{"formula": "tetragonal KIn2CAs", "sg": "P4mm", "xc": "TPSS", "remark": "doubtful", "density of states within about 0.2 eV of the Fermi level [states/eV per atom]": 0.128}
{"formula": "trigonal SbI3", "case": "+1% biaxial strain in the (0001) plane, other dimensions held", "xc": "HSE06@PBE", "calculated band gap [eV]": 2.58, "experiment": "unstrained SbI3 (R-3): band gap = 2.3 eV"}
{"formula": "cubic Sc3AlN", "sg": "Pm-3m", "case": "on the lattice of Sc3InN", "xc": "DFT-PBEsol", "Poisson's ratio (Hill average)": 0.176, "longitudinal speed of sound in a polycrystal [km/s]": 8.004, "transverse speed of sound in a polycrystal [km/s]": 5.018, "elastic Debye temperature [K]": 636.5}
{"formula": "spinel V3O4", "case": "-1.2% biaxial strain in the (001) plane", "xc": "DFT-PBEsol", "density of states within about 0.4 eV of the Fermi level [states/eV per atom]": 0.839, "spin polarisation near the Fermi level [%]": 59.81, "largest spin moment on one atom [μB]": 2.028, "energy relative to the unstrained cell [meV/atom]": 5.270, "mean in-plane stress, positive in tension [GPa]": -2.510}
{"formula": "triclinic LiBiV4O12", "sg": "P-1", "case": "at 10 GPa", "xc": "DFT (r2SCAN)", "remark": "doubtful", "mean electron mass [m_e]": 2.15}
{"formula": "Dy3Mn2Co9B4", "sg": "P6/mmm", "xc": "DFT-PBE", "lattice constant a [Å]": 5.078, "lattice constant c [Å]": 9.666}
{"formula": "cubic MoP", "sg": "Fm-3m", "xc": "vdW-DF-cx", "calculated band gap [eV]": 0.00, "experiment": "MoP (P-6m2): band gap = 0 eV (a metal, no gap)"}
{"formula": "monoclinic Hf3Zr3Ti2O16", "sg": "C2", "case": "+1% biaxial strain in the (010) plane, other dimensions held", "xc": "DFT-PBE", "energy relative to the unstrained cell [meV/atom]": 2.531, "mean in-plane stress, positive in tension [GPa]": 3.931}
{"formula": "HFeSe2", "sg": "Pnnm", "case": "+4.5% biaxial strain in the (100) plane, other dimensions held", "xc": "DFT (LDA)", "net moment [μB/atom]": 0.22}
{"formula": "trigonal GeSi2C3", "sg": "P3m1", "xc": "HSE06@PBE", "calculated band gap [eV]": 2.18}
{"formula": "rhombohedral NaSbTe2", "sg": "R-3m", "case": "+3.6% uniaxial strain along [0001]", "xc": "PBE+D3(BJ)", "remark": "doubtful", "lowest optical phonon at the zone centre (negative if imaginary) [cm⁻¹]": 87.31}
{"formula": "α-quartz SiO2", "sg": "P3_121", "case": "+0.75% biaxial strain in the (0001) plane", "xc": "Tersoff (force field)", "energy relative to the unstrained cell [meV/atom]": 0.492, "mean in-plane stress, positive in tension [GPa]": 0.775}
{"formula": "orthorhombic TiW", "sg": "Cmmm", "case": "+1.5% uniaxial strain along [010]", "xc": "WC", "density of states within about 0.2 eV of the Fermi level [states/eV per atom]": 1.325, "mean Fermi velocity [10⁵ m/s]": 4.191}
{"formula": "monoclinic Sc2In2AlN5", "sg": "C2/m", "case": "+1.5% uniaxial strain along [010]", "xc": "CHGNet 0.3.0 (machine-learned potential)", "volume [Å³/atom]": 11.6}
{"formula": "Hf2NbTi5Si8", "sg": "Pmm2", "xc": "DFT-PBEsol", "energy of formation [eV/atom]": -0.56}
{"formula": "tetragonal K2OsCl5Br", "sg": "I4mm", "case": "-3% biaxial strain in the (001) plane", "xc": "DFT-PBE", "volume [Å³/atom]": 27.6}